Computed values

Within PBEsol+D3(BJ), monoclinic ordered In<sub>0.8</sub>Al<sub>0.2</sub>P in Cm (uniaxial strain ε = -1.5% along [010]) is found to have a computed lowest direct bandgap of 1.107 eV. In the lab, In0.8Al0.2P (P63mc) shows a band gap of 1.8 eV (nanostructure, 300 K, broad cathodoluminescence peak assigned to the shell).
rhombohedral ZnPbS<sub>2</sub> in R-3m was studied in GGA-PBEsol, where its bulk modulus B equals 83 GPa.
monoclinic BiCoTe in P2/m (uniaxial strain ε = +2.4% along [100]) was studied in PET-MAD-S 1.6 (machine-learned potential), where its strain energy per atom equals 3.319 meV atom⁻¹ and its axial stress under uniaxial loading (tensile positive) equals 1.938 GPa.
TiSiO4 in Cmmm (-1% biaxial strain in the (001) plane) was studied in GGA-PBE (remark: without LO-TO splitting), where its highest-frequency Γ mode without LO–TO splitting equals 846 cm-1.
MgSiN2 in R3m was studied in GGA-PBE, where its frequency of the lowest Γ-point optical mode (negative values denote imaginary frequencies) equals 203.7 cm-1 and its average high-frequency dielectric constant equals 4.814.
Within vdW-DF2, trigonal Cd<sub>5</sub>MgSe<sub>3</sub>Te<sub>3</sub> in P3m1 (uniaxial strain ε = +0.5% along [0001]) is found to have a computed VBM–CBM gap of 0.31 eV.
Within SevenNet-l3i5 (machine-learned potential), Hf2MoTiO8 in Pmm2 (remark: without LO-TO splitting) is found to have a highest-frequency Γ mode without LO–TO splitting of 745 cm-1.
fcc Au was studied in GGA-PBE, where its bulk modulus B equals 141 GPa. In the lab, it shows a bulk modulus of 169 GPa (polycrystal, hard-drawn).
tetragonal ordered Si<sub>2.5</sub>Ge<sub>0.5</sub>C<sub>2</sub> in I-4 was studied in GGA-PBE, where its unit-cell parameter a equals 7.272 Å, its lattice constant c equals 4.625 Å, its volumetric mass density equals 3.546 g/cm³, its mean nearest-neighbour (NN) spacing equals 1.960 Å, its shortest Ge nearest-neighbour distance equals 2.270 Å and its maximum distance from Ge to its first-shell neighbors equals 2.270 Å.
orthorhombic tridymite (SiO2) in C2221 (+0.75% biaxial strain in the (001) plane) was studied in GGA-PBEsol, where its strain energy per atom equals 0.144 meV atom⁻¹ and its average in-plane normal stress (+ tensile, − compressive) equals 0.472 GPa.
orthorhombic SnCdO<sub>3</sub> in Pca2<sub>1</sub> was studied in PBE+D3(BJ) (remark: doubtful: so small a gap may close between the k-points), where its computed VBM–CBM gap equals 0.08 eV. Measurements on SnCdO3 (Pnma) find an optical gap of 3.0 eV (at an unstated temperature).
Pb3STe2 in I4/mmm (+1.6% biaxial strain in the (001) plane, other dimensions held) was studied in GGA-PBE, where its CBM effective mass equals 0.18 m_e.